First-principles data

When WSi3C4 [Amm2] (-3% biaxial strain in the (001) plane) is calculated with HSE06 hybrid DFT, the calculated E_gap is 0.0 eV.
When Cd4O3S [I-42m, No. 121] (at a pressure of 12 GPa) is calculated with HSE06 hybrid DFT, the calculated direct gap E_g,dir is 1.471 eV.
We ran DFT (PBEsol) on intermetallic TaPd [P4/nmm, No. 129] (-0.8% uniaxial strain parallel to [100]) and found that its softest optical mode frequency at q = 0 (negative if unstable) is 133.4 cm^-1.
When AuCuGa2O4 (gold copper gallium oxide) [P-6m2, No. 187] (at a pressure of 8 GPa) is calculated with HSE06 hybrid DFT, the softest optical mode frequency at q = 0 (negative if unstable) is 44.47 cm^-1.
We ran DFT-LDA on Y2TeH4 [R-3m, No. 166] (remark: doubtful) and found that its m_e* is 0.56 m_0.
We ran PBEsol+SOC on intermetallic CrMn2Ni [Fm-3m, No. 225] (remark: doubtful) and found that its net spin moment is 1.2 μB per atom.
When BeCu2SnTe4 (beryllium copper tin telluride) [I-42m, No. 121] is calculated with r2SCAN meta-GGA, the D_calc is 5.878 g/cm3, the mean nearest-neighbour distance is 2.542 Å, the a is 5.986 Å, the lattice constant c is 12.07 Å and the average of the 4 shortest interatomic distances from the Te site is 2.605 Å.
We ran HSE06 hybrid DFT on B4PAs2Sb [R3m, No. 160] (under biaxial strain of -0.5% in the (11-20) plane) and found that its softest optical mode frequency at q = 0 (negative if unstable) is 95.60 cm^-1.
We ran DFT (PBEsol) on ordered Mg0.5Zn0.5BeS2 [P-42m, No. 111] (+2% biaxial strain parallel to (001), zero out-of-plane strain) (remark: without LO-TO splitting) and found that its highest Γ-point phonon frequency is 533 cm^-1.
When ordered In0.25Ga0.75Sb0.5As0.5 [R3m, No. 160] is calculated with PET-MAD-S 1.6 (machine-learned potential), the mean atomic volume is 27 A^3/atom.
We ran PET-OMat-S (machine-learned potential) on LuSH [P-6m2, No. 187] and found that its E_form is -1.5 eV atom⁻¹.
When ordered AuIn0.5Ga0.5S2 [I-4, No. 82] is calculated with HSE06 hybrid DFT, the E_form is -0.4 eV atom⁻¹.
When intermetallic AlHf2Ti [P4/mmm, No. 123] is calculated with HSE06 hybrid DFT, the E_form is -0.2 eV atom⁻¹.
We ran HSE06 hybrid DFT on intermetallic TiCoAl [I4mm, No. 107] (remark: without LO-TO splitting) and found that its highest Γ-point phonon frequency is 368 cm^-1.
We ran DFT (PBEsol) on Zr2Ti2C3 (zirconium titanium carbide) [R-3m, No. 166] (remark: without LO-TO splitting) and found that its highest Γ-point phonon frequency is 608 cm^-1.
When ordered RuAl0.5Ga0.5 [P4/mmm, No. 123] is calculated with PET-OMAD-S (machine-learned potential), the isotropic shear modulus μ (Hill approximation) is 94.64 GPa, the aggregate Young's modulus Y (VRH) is 246.4 GPa, the highest Γ-point phonon frequency of the simulation cell is 344.8 cm^-1, the ΔH_mix relative to RuAl (Pm-3m) and RuGa (Pm-3m) is -4.975 meV per atom, the ν_H is 0.302 and the speed of sound (longitudinal, polycrystalline) is 5.963 km/s.
We ran HSE06 hybrid DFT on LaFCl2 [C2/c, No. 15] (with the lattice vectors of TbFCl2) and found that its calculated E_gap is 6.5 eV.
When LuBiO3 [R-3] (at 2 GPa) is calculated with r2SCAN meta-GGA (remark: without LO-TO splitting), the highest Γ-point phonon frequency is 578 cm^-1.
When intermetallic Ta3Mo2 [I4/mmm, No. 139] is calculated with DFT (PBEsol), the density of states within about 0.2 eV of the Fermi energy is 0.877 states/eV per atom, the Drude plasma energy ħω_p averaged over directions is 7.267 eV, the bare in-plane plasma frequency ω_p,ab is 7.673 eV, the c-axis unscreened plasma energy is 6.380 eV, the bulk resistivity × MFP, directional mean is 6.675 10⁻¹⁶ Ω m² and the basal-plane ρλ is 5.888 10⁻¹⁶ Ω m².
When MgCdS2 [P3m1] (-1% uniaxial strain along [1-100]) is calculated with r2SCAN meta-GGA, the a is 4.065 Å, the lattice constant c is 6.643 Å, the D_calc is 3.483 g/cm3, the mean nearest-neighbour distance is 2.472 Å, the shortest Mg–X distance (X in the first shell) is 2.448 Å and the first-shell Mg bond distance (max.) is 2.467 Å.
We ran HSE06+D3 on hcp Ar (at a pressure of 2 GPa) and found that its calculated E_gap is 10.6 eV. In experiments on Ar (solid, Fm-3m) at ambient pressure, the band gap is 14.16 eV.
We ran DFT (PBEsol) on intermetallic MgTiCuZn [F-43m, No. 216] (at a pressure of 15 GPa) and found that its softest optical mode frequency at q = 0 (negative if unstable) is 161.6 cm^-1.
We ran r2SCAN meta-GGA on 3R beta-CuCNS [R3m] (remark: without LO-TO splitting) and found that its highest Γ-point phonon frequency is 2230 cm^-1. Measurements on it find a highest zone-centre phonon of 2173 cm⁻¹ (3-layer polytype, powder, Raman).
When orthorhombic PtGe is calculated with TM, the density of states within about 0.4 eV of the Fermi energy is 0.267 states/eV per atom.
We ran PBEsol+SOC on intermetallic Pt8NiAu [P4/m, No. 83] (remark: doubtful: it includes the strain energy of another functional's geometry) and found that its ΔH_mix relative to Pt4Au (I4/m) and Pt4Ni (I4/m) is 5.346 meV per atom.
When Ti2Al5Ag [Amm2] is calculated with DFT (PBEsol), the net spin moment is 0.0 μB per atom.
We ran DFT (PBEsol) on BaTiAs2O8 [P-3, No. 147] and found that its incompressibility is 42 GPa.
When Sr2MnZnO2Se2 [Cm, No. 8] is calculated with N12, the maximum local spin moment is 3.865 μB.
When ordered In0.5Ga0.5SeI [Cm, No. 8] (under biaxial strain of -0.75% in the (010) plane) is calculated with HISS, the calculated direct gap E_g,dir is 2.396 eV.
When Bi2S2Se [R-3m, No. 166] (+1.6% [1-100] uniaxial strain, lateral dimensions fixed) is calculated with CAM-B3LYP, the calculated E_gap is 4.1 eV.
We ran r2SCAN-L on hcp Al (under +1.2% shear between [1-100] and [0001]) and found that its density of states within about 0.2 eV of the Fermi energy is 0.406 states/eV per atom, its average Fermi velocity is 14.44 10⁵ m/s, its energy difference ΔE with respect to the unstrained lattice is 0.506 meV per atom and its shearing stress is 0.546 GPa.
We ran HSE06 hybrid DFT on Zr2TiNbN4 [I4/mmm] (remark: doubtful: it includes the strain energy of another functional's geometry) and found that its E_form is -1.6 eV atom⁻¹.